Simulation summary

[DFT (PBEsol)] Mn₇PdN₂ (P4/mmm) (remark: doubtful): lattice constant a = 3.697 Å, lattice constant c = 7.675 Å
[r2SCAN meta-GGA] Ni₈In₂Bi (P4/mmm), cobalt at the nickel position (Co_Ni) (site 2 of 3), 1 of 32 replaced: lattice constant a = 3.701 Å, lattice constant c = 11.08 Å, mean distance from the doped site to its 12 nearest neighbours = 2.610 Å, change in volume per atom = 0.317 %
[r2SCAN meta-GGA] chalcopyrite AgInS2 (I-42d), Hf substituting for Ag, 1 in 8: lattice constant a = 5.991 Å, lattice constant c = 11.28 Å, mean distance from the doped site to its 4 nearest neighbours = 2.395 Å, change in volume per atom = 2.789 %
[r2SCAN meta-GGA] MnFe₂CoNi₈ (P4/mmm): lattice constant a = 3.521 Å, lattice constant c = 10.62 Å
[HSE06 hybrid DFT] ScPb₂BiO₆ (P2₁/c): lattice constant a = 5.816 Å, lattice constant b = 5.831 Å, lattice constant c = 10.07 Å, density = 9.101 g/cm³, mean distance to the nearest neighbour = 2.179 Å, β of the conventional cell = 125.2 °
[r2SCAN meta-GGA] HfIrSn (Pnma): lattice constant a = 6.901 Å, lattice constant b = 4.251 Å, lattice constant c = 7.901 Å, density = 14.02 g/cm³, mean distance to the nearest neighbour = 2.717 Å, mean distance from Hf to its 8 nearest neighbours = 2.928 Å
[r2SCAN meta-GGA] Na₃Cu₂SbO₆ (C2/m), gallium at the copper position (Ga_Cu), 1 of 6 replaced (remark: not the ground state): lattice constant a = 5.620 Å, lattice constant b = 8.949 Å, lattice constant c = 5.792 Å, mean distance from the doped site to its 4 nearest neighbours = 1.992 Å, change in volume per atom = -0.535 %
[HSE06 hybrid DFT] InGaZnO₄ (R3m), platinum at the zinc position (Pt_Zn), 1 of 4 replaced: lattice constant a = 3.343 Å, lattice constant c = 25.35 Å, mean distance from the doped site to its 4 nearest neighbours = 2.041 Å, change in volume per atom = 1.643 %
[r2SCAN meta-GGA] LiLa₂FeO₆ (R-3), vanadium at the lithium position, 1 of 4 replaced (remark: not the ground state): lattice constant a = 5.497 Å, lattice constant c = 13.21 Å, mean distance from the doped site to its 6 nearest neighbours = 1.870 Å, change in volume per atom = 2.796 %
[r2SCAN meta-GGA] Sr₈Bi₄OF₂ (I4/mmm): lattice constant a = 4.981 Å, lattice constant c = 36.37 Å
[r2SCAN meta-GGA] Be₂Cd₂Zn₃S₇ (Cm), indium at the cadmium position (In_Cd) (site 2 of 2), 1 of 6 replaced: lattice constant a = 12.66 Å, lattice constant b = 3.755 Å, lattice constant c = 11.56 Å, mean distance from the doped site to its 4 nearest neighbours = 2.643 Å, change in volume per atom = 0.709 %
[DFT (PBEsol)] LaAlO₃ (I4/mcm): lattice constant a = 5.329 Å, lattice constant c = 7.593 Å
[r2SCAN meta-GGA] CrGaAl₂ (I4/mmm), antimony at the chromium position (Sb_Cr), 1 of 8 replaced: lattice constant a = 3.883 Å, lattice constant c = 8.141 Å, mean distance from the doped site to its 12 nearest neighbours = 2.917 Å, change in volume per atom = 4.913 %
[r2SCAN meta-GGA] Sc₄SiTe₃ (I4/mmm), selenium at the tellurium position (Se_Te) (site 1 of 2), 1 of 15 replaced: lattice constant a = 5.743 Å, lattice constant c = 11.72 Å, mean distance from the doped site to its 6 nearest neighbours = 2.903 Å, change in volume per atom = -0.951 %
[r2SCAN meta-GGA] Zr₂Nb₂WC₅ (Cm): lattice constant a = 5.559 Å, lattice constant b = 3.210 Å, lattice constant c = 13.23 Å
[r2SCAN meta-GGA] B₇P₄AsSb₂ (Cm): lattice constant a = 14.77 Å, lattice constant b = 3.369 Å, lattice constant c = 8.269 Å
[r2SCAN meta-GGA] AlB2-type ZrB₂: lattice constant a = 3.168 Å, lattice constant c = 3.551 Å, density = 6.073 g/cm³, mean distance to the nearest neighbour = 2.069 Å, shortest distance between two atoms = 1.829 Å; vs experiment: a = 3.2, c = 3.5 Å (hexagonal), density = 6.11 g/cm³ (theoretical density)
[r2SCAN meta-GGA] Y₅GaAl₄ (P4/mmm): lattice constant a = 3.593 Å, lattice constant c = 18.01 Å, density = 4.445 g/cm³, mean distance to the nearest neighbour = 3.109 Å, shortest distance between two atoms = 3.092 Å
[r2SCAN+D3(BJ)] Hf₃S₅Te (P31m): lattice constant a = 6.380 Å, lattice constant c = 6.234 Å
[r2SCAN meta-GGA] orthorhombic CaHfO₃: lattice constant a = 5.734 Å, lattice constant b = 7.968 Å, lattice constant c = 5.555 Å; vs experiment: a = 5.733, b = 7.98, c = 5.57 Å (powder, X-ray diffraction, on the paper's own axes)
[r2SCAN meta-GGA] ScSi2TaO8 (I-4), Hf substituting for Sc, 1 in 4: lattice constant a = 4.678 Å, lattice constant c = 10.32 Å, mean distance from the doped site to its 8 nearest neighbours = 2.177 Å, change in volume per atom = 0.377 %
[r2SCAN meta-GGA] FrK₃Cl₄ (Cmmm), radium at the potassium position (Ra_K) (site 1 of 2), 1 of 12 replaced: lattice constant a = 9.466 Å, lattice constant b = 13.27 Å, lattice constant c = 4.634 Å, mean distance from the doped site to its 6 nearest neighbours = 3.150 Å, change in volume per atom = 4.048 %
[r2SCAN meta-GGA] In2Ga2N3As (R3m), Mg substituting for In (4-fold site), 1 in 8: lattice constant a = 3.518 Å, lattice constant c = 35.35 Å, mean distance from the doped site to its 4 nearest neighbours = 2.110 Å, change in volume per atom = -1.792 %
[HSE06 hybrid DFT] SrLa₂RuO₆ (R-3), nitrogen at the oxygen position (N_O), 1 of 24 replaced: lattice constant a = 6.091 Å, lattice constant c = 13.80 Å, mean distance from the doped site to its nearest neighbour = 1.824 Å, change in volume per atom = 0.361 %